Within r2SCAN, tetragonal ordered Mo0.5W0.5Si2 (space group P4/nmm) (+1% biaxial strain in the (001) plane) is found to have a V/N of 14 Å3/atom. Within PET-OMat-S (machine-learned potential), orthorhombic CoPdZrSi2 (space group F222) (I-4m2 order) is found to have a V/N of 15 Å3/atom. Experiment gives unstrained AgC2N3 (Pnma) a volume of 14.53 Å³/atom (diffraction). orthorhombic silver(I) dicyanamide (space group Pnma) (+3% biaxial strain in the (001) plane) was studied in PBEsol, where its V/N equals 16 Å3/atom. tetragonal Sc4ZrFe5 (space group P4/mmm) was studied in PBEsol, where its V/N equals 15 Å3/atom. Within HSE06, cubic HfPdAuAl (space group F-43m) is found to have a V/N of 17 Å3/atom. Within PET-OMAD-S (machine-learned potential), Ca3Y (space group Cmmm) is found to have a V/N of 37 Å3/atom. Within WC, monoclinic InAl3N3P (space group Cm) is found to have a V/N of 15 Å3/atom. tetragonal ordered In2.5Ga0.5Te4 (space group I-4) was studied in PET-MAD-S 1.6 (machine-learned potential), where its V/N equals 33 Å3/atom. tetragonal Zn7InN2 (space group P4/mmm) was studied in PBEsol, where its V/N equals 14 Å3/atom. Measurements on unstrained SnSe (Fm-3m) find a volume of 27.27 Å³/atom (diffraction). Within PET-OMat-S (machine-learned potential), tetragonal tin(II) selenide (space group I4/m) (-1.6% biaxial strain in the (001) plane) is found to have a V/N of 35 Å3/atom. Within PET-MAD-S 1.6 (machine-learned potential), rhombohedral SnZnSSe (space group R3m) is found to have a V/N of 28 Å3/atom. tetragonal NiCu3Al (space group I4mm) was studied in PBEsol, where its V/N equals 12 Å3/atom. When C4N5S3 (P21/c) at ambient pressure is measured, the volume is 13.66 Å³/atom (293 K, diffraction). Within rVV10, C4N5S3 (space group P-1) (at 4.5 GPa) is found to have a V/N of 12 Å3/atom. When LiAlO2 (P41212) at ambient pressure is measured, the volume is 10.52 Å³/atom (diffraction). Within CHGNet 0.3.0 (machine-learned potential), hexagonal lithium metaaluminate (space group P63/mmc) (at 4 GPa) is found to have a V/N of 10 Å3/atom. Cr5Ir (space group P4/mmm) was studied in r2SCAN (remark: doubtful), where its V/N equals 13 Å3/atom. Measurements on GaPO4 (P3121) find a volume of 12.74 Å³/atom (293 K, diffraction). GaPO4 (space group C2/m) was studied in PBEsol, where its V/N equals 11 Å3/atom. Within r2SCAN+SOC, monoclinic Sc3Au2Zn2In2 (space group Cm) is found to have a V/N of 19 Å3/atom. Within SCAN, trigonal ordered Al0.5Ga0.5N (space group P3m1) (+1.2% uniaxial strain along [0001]) is found to have a V/N of 11 Å3/atom. Within MS1, orthorhombic MnAl2Ge (space group Cmcm) (spins alternating (100) planes) is found to have a V/N of 15 Å3/atom. hexagonal Zr2CdC (space group P63/mmc) was studied in r2SCAN+SOC, where its V/N equals 18 Å3/atom. Within r2SCAN, monoclinic Ca2Cd3Cu2 (space group C2/m) (+0.8% biaxial strain in the (001) plane) is found to have a V/N of 22 Å3/atom. Within r2SCAN, trigonal Cd2ZnS2Se (space group P3m1) (at 4.5 GPa) is found to have a V/N of 23 Å3/atom. Within HSE06, tetragonal Fe2NiSn (space group P4/mmm) is found to have a V/N of 14 Å3/atom. Within rVV10, trigonal ordered WS1.75Te0.25 (space group P3m1) is found to have a V/N of 19 Å3/atom. monoclinic ZrTeS2 (space group Pm) was studied in rev-vdW-DF2, where its V/N equals 23 Å3/atom. Ga5N2P2As (space group C2) (C2 order) was studied in PBEsol (remark: doubtful: it relaxed to a cell whose proportions differ from the given one's by over 8%), where its V/N equals 17 Å3/atom. monoclinic W4S4Te3Se (space group Cm) (-1.6% uniaxial strain along [010]) was studied in rev-vdW-DF2, where its V/N equals 21 Å3/atom. Within r2SCAN+rVV10, trigonal VPt2SSe5 (space group P3m1) is found to have a V/N of 20 Å3/atom. Within r2SCAN+rVV10, Sn2ZrS4Te2 (space group P-3m1) (at 8 GPa) is found to have a V/N of 22 Å3/atom. cubic LiCaH3 (space group Pm-3m) was studied in SCAN, where its V/N equals 9 Å3/atom. In experiments on CdTeMoO6 (P-421m), the volume is 14.05 Å³/atom (diffraction). Within r2SCAN+rVV10, orthorhombic CdTeMoO6 (space group P21212) is found to have a V/N of 14 Å3/atom. Within MACE-MPA-0 (machine-learned potential), tetragonal CoRhNi10 (space group I4/mmm) is found to have a V/N of 11 Å3/atom.